Simulation summary

HSEsol+SOC gives delafossite CoPdO₂ (R-3m) (+1.6% biaxial strain in the (10-10) plane) a calculated band gap of 0.00 eV. Experiment gives unstrained CoPdO2 (R-3m) a band gap of 0 eV (a metal, no gap).
GW (G₀W₀@HSE06) gives calcium monotelluride (F-43m) (at 1.5 GPa) a calculated band gap of 4.84 eV. In experiments on CaTe (Fm-3m) at ambient pressure, the optical gap is 4.1 eV.
hybrid DFT (HSE06) gives PtCuPS2 (Cmc21) a calculated band gap of 0.82 eV.
OFR2 predicts that HfMgN₂ (R-3m) (-1.5% uniaxial strain along [0001], other dimensions held) has a calculated band gap of 1.29 eV.
DD-RSH-CAM gives aluminium monosulfide (P6₃/mmc) (at 1.5 GPa) a calculated band gap of 2.67 eV.
evGW0@PBEsol gives Cd₃PbTeSSe₂ (Cm) a calculated band gap of 2.08 eV.
HSE12 predicts that TaZrSi (I4/mmm) (+1.5% shear strain between [001] and [100]) has a calculated band gap of 0.00 eV.
hybrid DFT (HSE06) predicts that Cd₃AsBr₂Cl (Pm) has a calculated band gap of 1.67 eV.
DFT-PBEsol gives NiCo₃ (Pm-3m) (at 6 GPa) a calculated band gap of 0.00 eV.
hybrid DFT (HSE06) gives manganese mononitride (I4/mmm) a calculated band gap of 0.00 eV.
hybrid DFT (HSE06) gives CuMo₂Ti (F-43m) a calculated band gap of 0.00 eV.
WC predicts that GaCdCuS₃ (Cm) (+1.5% biaxial strain in the (001) plane) (remark: doubtful: the gap is so narrow that the bands may be crossed or inverted) has a calculated band gap of 0.14 eV.
TM gives RuTi₂Mg₃ (P4/mmm) a calculated band gap of 0.00 eV.
HSE06+D3(BJ) predicts that β-selenium(IV) oxide has a calculated band gap of 5.31 eV.
hybrid DFT (HSE06) predicts that PdNi₂O₄ (Cmmm) has a calculated band gap of 3.32 eV.
hybrid DFT (HSE06) gives InAlSSe₂ (Cc) a calculated band gap of 2.45 eV.
r2SCAN+D3(BJ)+SOC gives Ba2Ag5LaSe5S (Cm) (-1% biaxial strain in the (010) plane) a calculated band gap of 1.54 eV.
HSEsol predicts that Ti₂HfScO₄ (P2/m) (on the lattice of ScHfTi2N4) has a calculated band gap of 0.00 eV.
hybrid DFT (HSE06) predicts that Al₂GaP₂As (P3m1) (at 1 GPa) has a calculated band gap of 2.08 eV.
WC gives Al3PSb2 (Imm2) a calculated band gap of 0.79 eV.
AM05 gives Ru₂SrBGe₂ (P4/mmm) a calculated band gap of 0.00 eV.
PBEsol+DMFT gives nickel(II) orthosilicate spinel (+1.5% biaxial strain in the (111) plane) a calculated band gap of 5.57 eV.
DFT-PBEsol predicts that RuNiSrSi₂ (F222) has a calculated band gap of 0.00 eV.
mBEEF predicts that CuBa₂O₃ (Immm) has a calculated band gap of 0.00 eV.
HSE03 gives ScTiIr (P-62m) a calculated band gap of 0.00 eV.
hybrid DFT (HSE06) gives SrAsH (P21/m) (-1.6% biaxial strain in the (010) plane) a calculated band gap of 1.17 eV.
WC predicts that lead dichloride (P2₁/m) (+1% biaxial strain in the (100) plane) has a calculated band gap of 3.32 eV. In the lab, PbCl2 (Pnma) shows a band gap of 4.86 eV (probably a direct gap, at an unstated temperature, from optical spectra, on microcrystals embedded in NaCl).
HSE06+D3(BJ) gives magnesium telluride (R-3m) a calculated band gap of 2.82 eV. Experimentally, MgTe (phase not stated) has a band gap of 3.49 eV.
hybrid DFT (HSE06) predicts that Cd3ZnSeTe3 (R3m) has a calculated band gap of 1.27 eV.
hybrid DFT (HSE06) gives GaMg₂ (P6₃/mmc) a calculated band gap of 0.00 eV.
hybrid DFT (HSE06) gives HgLiAgSiTe₄ (I-4) a calculated band gap of 1.23 eV.
MS-B86bl gives wurtzite gallium(III) phosphide (+1% biaxial strain in the (11-20) plane) a calculated band gap of 1.59 eV. In experiments on GaP (P63mc), the band gap is 2.19 eV (nanostructure, film, 10 K, photoluminescence excitation).